DFT results

vdW-DF2 run on vanadium aluminium carbide MAX phase, under biaxial strain of -2.4% in the (11-20) plane finished: electronic density of states near the Fermi level (within about 0.2 eV) = 0.607 states/eV per atom, strain-induced change in total energy = 15.78 meV per atom, mean in-plane stress σ_∥ (positive = tensile) = -8.527 GPa
HSE06 run on Gd6UO12 (R-3) finished: calculated bandgap = 3.41 eV
PBEsol run on YSc4GaN6 (P2/m, no. 10), +1.5% strain applied along the [100] axis (remark: doubtful: the gap is so narrow that the bands may be inverted) finished: hole eff. mass (directional harmonic avg.) = 0.307 m₀
r2SCAN run on ZrVO4 (P2/c, no. 13), treated as non-magnetic finished: electronic density of states near the Fermi level (within about 0.4 eV) = 0.608 states/eV per atom, energy relative to the ferromagnetically initialized configuration = 491.6 meV per V atom
AM05 run on pyrite-type plumbic oxide finished: compression modulus = 146 GPa [experimental value: PbO2 (III): bulk modulus 223 GPa]
optB88-vdW run on NaAg2InCl6 (R3) finished: formation energy per atom = -1.17 eV per atom
r2SCAN run on Mg2Y2MnS6 (C2/m), on the lattice of Mg2Sc2MnS6 finished: magnetic moment = 0.45 Bohr magnetons per atom
PBEsol run on WRu8 (I4/mmm, no. 139) finished: density ρ = 13.42 g/cm³, mean nearest-neighbour (NN) spacing = 2.661 Å, unit-cell edge length a = 8.053 Å, length of lattice vector c = 3.786 Å, ⟨d_NN⟩ (Ru site, 12-fold coordination) = 2.680 Å
rVV10 run on W2VSe4Te2 (P3m1, no. 156), under biaxial strain of -3% in the (0001) plane finished: mean atomic volume = 22.5 A^3/atom
MACE-MPA-0 (machine-learned potential) run on MgSnZn2O4 (Pmm2, no. 25) finished: Hill-averaged shear modulus G_H = 20.39 GPa, isotropic Young's modulus in the Voigt–Reuss–Hill (VRH) scheme = 55.76 GPa, Hill-averaged Poisson ratio = 0.368, aggregate compressional wave velocity V_P = 4.517 km s⁻¹, isotropic aggregate V_S = 2.066 km s⁻¹, Debye temperature from elastic wave velocities = 283.1 K
LDA run on Sn5Si4C (Imm2, no. 44) (remark: doubtful: it includes the strain energy of another functional's geometry) finished: formation energy per atom = 0.42 eV per atom
HSE06 run on BeTe (beryllium telluride) (F-43m, no. 216), +2.4% strain applied along the [110] axis finished: calculated E_g^dir = 4.275 eV, hole eff. mass (directional harmonic avg.) = 0.281 m₀, strain-induced change in total energy = 4.190 meV per atom, tension-positive uniaxial stress = 2.469 GPa [experimental value: unstrained BeTe (F-43m): smallest direct gap 4.1 eV (298 K)]
PET-OMat-S (machine-learned potential) run on PdPtB (P2/m, no. 10), (001) plane strained biaxially by +2.25%, remaining dimensions unchanged finished: strain-induced change in total energy = 14.73 meV per atom, mean in-plane stress σ_∥ (positive = tensile) = 7.437 GPa
r2SCAN run on La3Li2Sn2 (Immm, no. 71), under biaxial strain of -1.2% in the (001) plane finished: electronic density of states near the Fermi level (within about 0.2 eV) = 0.915 states/eV per atom, strain-induced change in total energy = 2.282 meV per atom, mean in-plane stress σ_∥ (positive = tensile) = -0.915 GPa
HSE06 run on Hf4AuGeC2 (P-6m2) finished: compression modulus = 167 GPa
BLYP run on Fe3Ni (Immm, no. 71), under 8 GPa finished: magnetic moment = 2.02 Bohr magnetons per atom
PBEsol run on NaP3O8 (C2/m, no. 12) finished: formation energy per atom = -2.15 eV per atom
PBEsol run on Rb2PdH6 (Fm-3m, no. 225), under biaxial strain of -1% in the (001) plane (remark: doubtful) finished: hole eff. mass (directional harmonic avg.) = 3.086 m₀
PET-MAD-S 1.6 (machine-learned potential) run on Tl2GeSe3 (P-1, no. 2), under biaxial strain of -1.5% in the (001) plane finished: strain-induced change in total energy = 1.477 meV per atom, mean in-plane stress σ_∥ (positive = tensile) = -0.502 GPa
r2SCAN+D3(BJ) run on Y5Te7 (C2/m, no. 12) finished: calculated bandgap = 0.00 eV
PBEsol run on K2PdNiH6 (P-3m1, no. 164) finished: compression modulus = 30 GPa
r2SCAN+rVV10 run on Li14Mn2O9 (P-3, no. 147), under biaxial strain of +1% in the (0001) plane finished: magnetic moment = 0.40 Bohr magnetons per atom
PBEsol run on Cd3HfRh8 (P3m1, no. 156) finished: mean atomic volume = 15.8 A^3/atom
PBEsol run on CaCr7O12 (Im-3, no. 204) finished: magnetic moment = 1.00 Bohr magnetons per atom
PBEsol run on Cu3Cd2AsO6 (C2/m) finished: formation energy per atom = -0.90 eV per atom
HSE06+D3 run on C4Cl3CoO4Ge (R3, no. 146) finished: m_e* = 2.75 m₀
MACE-MPA-0 (machine-learned potential) run on Lu2ZnGe2 (Immm, no. 71) (remark: without LO-TO splitting) finished: highest optical phonon frequency at Γ = 205 1/cm
WC run on USAs (P4/nmm) finished: magnetic moment = 0.74 Bohr magnetons per atom [experimental value: saturation moment per atom 0.39 μB (4.2 K, spontaneous moment from easy-axis magnetisation)]
r2SCAN run on ZrTiIr4Cu2 (P4/mmm, no. 123), under 6 GPa finished: unit-cell edge length a = 3.938 Å, length of lattice vector c = 14.54 Å, density ρ = 15.25 g/cm³, mean nearest-neighbour (NN) spacing = 2.660 Å, minimum first-shell coordination distance d_min of Cu = 2.624 Å, distance from Cu to its farthest first-shell neighbor = 2.785 Å
HSE06 run on Mg2GeTe4 (I-42m) finished: calculated E_g^dir = 2.203 eV, Hill-averaged shear modulus G_H = 10.03 GPa, isotropic Young's modulus in the Voigt–Reuss–Hill (VRH) scheme = 26.28 GPa, C11 = 34.48 GPa, C12 = 13.16 GPa, C13 = 20.79 GPa
r2SCAN run on AuCu2Li (I-4m2, no. 119), (110) plane strained biaxially by +2.4%, remaining dimensions unchanged finished: mean nearest-neighbour (NN) spacing = 2.652 Å, minimum first-shell coordination distance d_min of Au = 2.652 Å, distance from Au to its farthest first-shell neighbor = 2.716 Å
LDA run on Sr2AsI (R-3m) finished: m_e* = 0.42 m₀